First-principles data

Within r²SCAN, Al2 As1 Cu1 Se2 [#119] is found to have a mean Bader basin volume (Cu) of 15.2 Å³, a mean Bader basin volume (Al) of 6.9 Å³, a mean Bader basin volume (As) of 37.8 Å³ and a mean Bader basin volume (Se) of 32.7 Å³. Ba1 Rh5 Sb2 [#71] was studied in r²SCAN, where its quadrupole coupling size (Sb) equals 159 MHz and its highest NQR line (Sb) equals 47.7 MHz. Within r²SCAN, FePdAgAu [P4mm] is found to have a states at the Fermi level of 0.54 per eV per atom. Within r²SCAN, Y1 Zn13 [#226] is found to have a formation energy of -0.19 eV/atom. Ga1 Mn2 V1 [#225] was studied in r²SCAN, where its magnetisation equals 0.93 T and its spin polarisation at Fermi level equals -5 %. In the lab, it shows a saturation moment per atom of 0.45 μB (polycrystal, 5 K, SQUID VSM magnetisation). Within r²SCAN+U+rVV10, nickel dioxide [#194] is found to have an electron mass (in the ab plane) of 0.92 m_e and an electron mass (along c) of 1.9 m_e. Ba2AmOsO6 [Fm-3m] was studied in r²SCAN, where its sunlight absorbed by an opaque piece equals 80 %, its daylight through a 10 nm film equals 87 % and its mean interband ε2 from 800 to 2500 nm equals 5.2. Within r²SCAN shifted to the HSE06 gap, Au1 Cu1 Nb2 S4 [#164] is found to have a calculated onset above band gap of 0.89 eV, an onset of direct absorption at 10 per μm of 1.43 eV, a direct absorption at 589 nm of 34 per μm and an efficiency of an ideal solar cell 0.5 μm thick by direct absorption of 4.0 %. Within r²SCAN, Hf2Cu2In [P4/mbm] is found to have an electrons per atom (filled shells, In 5p) of 2.7 and a band centre from the Fermi level (filled shells, In 5p) of -3.08 eV. La2SiN3 [Cmce] was studied in r²SCAN, where its reflectance (450 nm) equals 19 %, its reflectance (550 nm) equals 12 %, its reflectance (633 nm) equals 10 % and its reflectance (650 nm) equals 11 %. Ho2 In1 Ni2 [#65] was studied in r²SCAN, where its interband ε2 (0.5 eV) equals 66, its interband ε2 (0.75 eV) equals 46, its interband ε2 (1 eV) equals 28, its interband ε2 (1.25 eV) equals 23, its interband ε2 (1.5 eV) equals 23 and its interband ε2 (2 eV) equals 15. Within r²SCAN, Y3Pd12Al [P4/mmm] is found to have a nearest neighbours (Pd–Al) of 2.69 Å, a nearest neighbours (Pd–Pd) of 2.69 Å and a nearest neighbours (Y–Pd) of 2.88 Å.